DFT results

- orthorhombic AgAuSn8 [#21]: MACE-MPA-0 (machine-learned potential) volume 26.3 Å3/atom
- cubic CrP [#225]: MACE-MPA-0 (machine-learned potential) volume 13.4 Å3/atom; vs lab value: CrP (Pnma): volume 12.47 Å³/atom (diffraction)
- SrSnO3 [Imma], -3% biaxial strain in the (001) plane: PBEsol volume 12.8 Å3/atom; vs lab value: unstrained SrSnO3 (Pnma): volume 13.07 Å³/atom (diffraction)
- Mg2GeSiN4 [Pc], -1.5% uniaxial strain along [010]: PBE volume 11.3 Å3/atom